Computed values

| Compound | Symmetry | System | Theory | Remark | Result | lab value |
|---|---|---|---|---|---|---|
| Sr5Ba10O13Br2 | C2/m | near configuration | r²SCAN+SOC | - | computed largest gap near E_F 2.815 eV; computed energy of the lowest unoccupied state relative to the highest occupied state 0.000 eV | - |
| GaAl2As2Sb | Imm2 | neutral As vacancy, 30-atom cell | HSE06 | - | computed largest gap near E_F 0.370 eV; computed energy of the lowest unoccupied state relative to the highest occupied state 0.000 eV | - |
| Al2PAs | P3m1 | substitutional Si impurity at the Al site (site 5 of 8), sublattice concentration 1/32 | HISS | doubtful | computed largest gap near E_F 1.401 eV; cell spin magnetic moment 0.500 μ_B; maximum site-projected spin moment 0.083 μ_B | - |
| hexagonal MnLiBO3 | - | substitutional Pb impurity at the Li site, sublattice concentration 1/6 | r²SCAN+rVV10 | not the ground state | computed largest gap near E_F 0.836 eV; computed energy of the lowest unoccupied state relative to the highest occupied state 0.836 eV | - |
| OsK2Cs2O4 | C2/m | substitutional Sb impurity at the Os site, sublattice concentration 1/4 | PBEsol | - | computed largest gap near E_F 1.289 eV; computed energy of the lowest unoccupied state relative to the highest occupied state 0.020 eV | - |
| PtS | P42/mmc | C substituting for S, 1 in 16 | HSE06 | - | computed largest gap near E_F 0.855 eV; computed energy of the lowest unoccupied state relative to the highest occupied state 0.000 eV | PtS (tetragonal, B17, P42/mmc): band gap 0.64 eV (polycrystal, thermal gap, p-type) |
| wolframite-type WMgO4 | - | - | HSEsol | - | computed largest gap near E_F 4.909 eV; computed energy of the lowest unoccupied state relative to the highest occupied state 4.909 eV | band gap 4.06 eV (wolframite, direct, optical absorption) |
| chalcopyrite GaCuS2 | - | - | PBEsol | - | computed largest gap near E_F 0.804 eV; computed energy of the lowest unoccupied state relative to the highest occupied state 0.804 eV | band gap 2.43 eV (chalcopyrite) |
| BiBa3NaO6 | R-3c | substitutional F impurity at the O site, sublattice concentration 1/24 | HSE06 | - | computed largest gap near E_F 1.510 eV; computed energy of the lowest unoccupied state relative to the highest occupied state 1.323 eV; cell spin magnetic moment 1 μ_B; maximum site-projected spin moment 0.182 μ_B | - |
| GaInO3 II | - | - | TASK | - | computed largest gap near E_F 3.245 eV; computed energy of the lowest unoccupied state relative to the highest occupied state 3.245 eV | GaInO3 (β-Ga2O3 type, C2/m): band gap 3.3 eV (approximate) |
| orthorhombic HfCaO3 | Pnma | - | HSE06 | - | computed largest gap near E_F 6.148 eV; computed energy of the lowest unoccupied state relative to the highest occupied state 6.148 eV | - |
| fergusonite TaLuO4 | C2/c | substitutional Sb impurity at the Lu site, sublattice concentration 1/4 | HSE06 | - | computed largest gap near E_F 3.907 eV; computed energy of the lowest unoccupied state relative to the highest occupied state 3.907 eV | - |
| rhombohedral SnCdO3 | - | substitutional Al impurity at the Cd site, sublattice concentration 1/8 | HSE06 | - | computed largest gap near E_F 2.522 eV; computed energy of the lowest unoccupied state relative to the highest occupied state 0.000 eV | undoped SnCdO3 (ilmenite, R-3): band gap 3.07 eV |
| InS | Pnnm | substitutional Mn impurity at the In site, sublattice concentration 1/16 | HSE06 | - | computed largest gap near E_F 1.076 eV; computed energy of the lowest unoccupied state relative to the highest occupied state 0.703 eV; cell spin magnetic moment 4 μ_B; maximum site-projected spin moment 4.271 μ_B | undoped InS (Pnnm): band gap 1.9 eV (single crystal, 300 K, optical measurements) |
| Ba4Ta2O9 | P63/m | Hf substituting for Ta, 1 in 4 | HSE06 | - | computed largest gap near E_F 4.924 eV; cell spin magnetic moment 1 μ_B; maximum site-projected spin moment 0.412 μ_B | - |
| VFrN2 | Fd-3m | substitutional Ta impurity at the vanadium site, sublattice concentration 1/8 | HSE06 | - | computed largest gap near E_F 1.393 eV; computed energy of the lowest unoccupied state relative to the highest occupied state 1.393 eV | - |
| MgAg2SnSe4 | I-4 | - | LDA | doubtful | computed largest gap near E_F 0.478 eV | - |
| zinc blende ZnPo | - | neutral Po vacancy, 32 atoms/cell | HSE06 | - | computed largest gap near E_F 1.024 eV; computed energy of the lowest unoccupied state relative to the highest occupied state 1.024 eV | - |
| KCsSeF6 | P312 | neutral interstitial K, 27 atoms/cell | HSE06 | doubtful: the run may have ended in a false, metastable or unconverged electronic or spin state | computed largest gap near E_F 3.614 eV; computed energy of the lowest unoccupied state relative to the highest occupied state 0.386 eV | - |
| Li2ClBr | P-4m2 | neutral Cl vacancy, 32 atoms/cell | HSE06 | - | computed largest gap near E_F 3.995 eV; computed energy of the lowest unoccupied state relative to the highest occupied state 1.310 eV; cell spin magnetic moment 1 μ_B; maximum site-projected spin moment 0.013 μ_B | - |
| Zn2Mg2S3Te | Cm | substitutional Al impurity at the Mg site (next to 2 S and 2 Te), 12.5% Al doping | r2SCAN | - | computed largest gap near E_F 2.080 eV; computed energy of the lowest unoccupied state relative to the highest occupied state 0.000 eV | - |
| YCd2BiO6 | R3 | - | PBEsol | - | computed largest gap near E_F 1.590 eV; computed energy of the lowest unoccupied state relative to the highest occupied state 1.069 eV | - |
| USeO5 | P21/m | - | mBEEF | - | computed largest gap near E_F 2.030 eV; computed energy of the lowest unoccupied state relative to the highest occupied state 2.030 eV | - |
| Pb3MgSe2Te2 | R3m | neutral Pb vacancy (site 2 of 3), 32 atoms/cell | HSE06 | - | computed largest gap near E_F 1.032 eV; computed energy of the lowest unoccupied state relative to the highest occupied state 0.000 eV | - |
| V2Ba3O8 | R-3m | substitutional Zr impurity at the Ba site (6-fold site), 16.7% Zr doping | r2SCAN | doubtful: the cells may differ in a second way, such as a distortion that only some of them made, so their differences needn't come from the stated change | computed largest gap near E_F 2.747 eV; computed energy of the lowest unoccupied state relative to the highest occupied state 0.815 eV | undoped V2Ba3O8 (rhombohedral, R-3m): optical gap 4.0 eV (fundamental absorption boundary, optical absorption) |
| HgCd5Se3Te3 | P3m1 | - | HSE06 | - | computed largest gap near E_F 0.643 eV; computed energy of the lowest unoccupied state relative to the highest occupied state 0.643 eV | - |
| PdSe2O5 | C2/c | - | DSH | - | computed largest gap near E_F 4.585 eV; computed energy of the lowest unoccupied state relative to the highest occupied state 4.585 eV | - |
| NiRb2Br4Cl2 | I4/mmm | substitutional Pt impurity at the Ni site, sublattice concentration 1/4 | TASK | - | computed largest gap near E_F 0.317 eV; computed energy of the lowest unoccupied state relative to the highest occupied state 0.317 eV | - |
| Cu2Sc3CsTe6 | C2/m | neutral Sc vacancy (7-fold site), 36 atoms/cell | HSE06 | - | computed largest gap near E_F 0.798 eV; computed energy of the lowest unoccupied state relative to the highest occupied state 0.000 eV | - |
| Pb2RbBr5 | Fmmm | - | B3PW91 | - | computed largest gap near E_F 4.310 eV; computed energy of the lowest unoccupied state relative to the highest occupied state 4.310 eV | Pb2RbBr5 (I4/mcm): optical gap 3.42 eV (polarized optical absorption edge) |
| La3NTe3 | C2/m | - | HISS | - | computed largest gap near E_F 2.069 eV; computed energy of the lowest unoccupied state relative to the highest occupied state 2.069 eV | - |
| Al2Ag2Se3Te | C2 | substitutional Co impurity at the Al site, 25% Co doping | r2SCAN | - | computed largest gap near E_F 0.779 eV; computed energy of the lowest unoccupied state relative to the highest occupied state 0.000 eV | - |